| Formula | Space group | System | Functional | Remark | Result | measured |
|---|---|---|---|---|---|---|
| rhombohedral Ti$_{4}$Pt intermetallic | No. 166 | - | r2SCAN | - | resistivity from phonons at 300 K (in the basal plane) 51.63 μΩ cm; resistivity from phonons at 300 K (along c) 81.02 μΩ cm; electron-phonon coupling constant λ 0.668; electrons' mean free path at 300 K 2.160 nm | - |
| trigonal ordered Zr$_{1.5}$Ti$_{0.5}$VC$_{3}$ | No. 156 | - | r²SCAN+SOC | - | formation energy -0.79 eV per atom | - |
| NbNi5 | F-43m | at 4 GPa | PBEsol | without LO-TO splitting | highest zone-center phonon frequency 475 cm⁻¹ | - |
| orthorhombic RuPdInGa intermetallic | No. 47 | - | LDA | doubtful: it includes the strain energy of another functional's geometry | formation energy -0.33 eV per atom | - |
| cubic titanium antimonide Ti$_{3}$Sb | No. 223 | - | OFR2 | - | volume 17.3 Å³ per atom | volume = 17.76 Å³/atom (diffraction) |
| Si5C | Imm2 | at 3 GPa | HSE06 | - | volume 15.9 Å³ per atom | - |
| monoclinic Ga$_{4}$Al$_{3}$N$_{5}$AsP | No. 8 | - | r2SCAN | - | volume 13.4 Å³ per atom | - |
| chalcopyrite ZnSnN$_{2}$ | - | under uniaxial strain of +1% in the [001] direction | PBEsol | - | energy relative to the unstrained cell 0.440 meV/atom; uniaxial stress, positive in tension 1.121 GPa | - |
| rhombohedral ordered Ba$_{0.5}$Sr$_{0.5}$Te | No. 160 | - | PBEsol+D3(BJ) | - | elastic Debye temperature 184.7 K | - |
| CuAgZnSiSTe3 | P1 | - | AM05 | - | computed band gap 0.36 eV | - |
| orthorhombic AuAlSeTe | No. 24 | - | r2SCAN | - | formation energy -0.44 eV per atom | - |
| orthorhombic Zr$_{3}$Nb$_{3}$Ir$_{2}$ intermetallic | No. 25 | - | r2SCAN | - | resistivity at 300 K 43.6 μΩ cm | - |
| monoclinic Zn$_{3}$SiGe$_{2}$P$_{6}$ | No. 5 | - | r²SCAN+SOC | - | formation energy -0.29 eV per atom | - |
| cubic MgTiRhAl intermetallic | No. 216 | - | LDA | - | elastic constant C44 110.2 GPa; Poisson's ratio (Hill average) 0.302; longitudinal speed of sound in a polycrystal 6.448 km/s; transverse speed of sound in a polycrystal 3.432 km/s; elastic Debye temperature 468.4 K | - |
| rhombohedral potassium silver chloride KAgCl$_{2}$ | No. 166 | - | PBEsol+D3(BJ) | doubtful: it relaxed to a cell whose proportions differ from the given one's by over 8% | formation energy -1.20 eV per atom | - |
| rhombohedral ordered CdS$_{0.4}$Se$_{0.4}$Te$_{0.2}$ | No. 160 | - | LDA | - | volume 27.4 Å³ per atom | - |
| Ta2Nb2AsN3 | Pmm2 | - | r2SCAN | - | volume 12.4 Å³ per atom | - |
| orthorhombic iron oxide FeO | No. 36 | fixed MnO cell | HSE12s | doubtful: it relaxed to a cell whose proportions differ from the given one's by over 8% | computed band gap 1.72 eV | - |
| monoclinic KNO$_{2}$ | No. 8 | - | DD-RSH-CAM | - | computed smallest direct gap 8.642 eV | - |
| defect stannite ZnGa$_{2}$Se$_{4}$ | No. 121 | - | MACE-MPA-0 (machine-learned potential) | - | volume 25.2 Å³ per atom | - |
| ZnS | P3m1 | +2% biaxial strain in the (10-10) plane | HSE06 | - | computed band gap 3.07 eV | unstrained ZnS (zincblende, F-43m): band gap = 3.7 eV (300 K) |
| Nowotny–Juza LiZnP | - | - | LDA | - | lowest optical phonon at the zone centre (negative if imaginary) 243.7 cm⁻¹ | - |
| orthorhombic HfIrCu intermetallic | No. 63 | - | HSE06 | - | elastic Debye temperature 272.6 K | - |
| Sc2InAlN4 | Pm | +1% uniaxial strain along [010] | PBEsol | - | volume 13.3 Å³ per atom | - |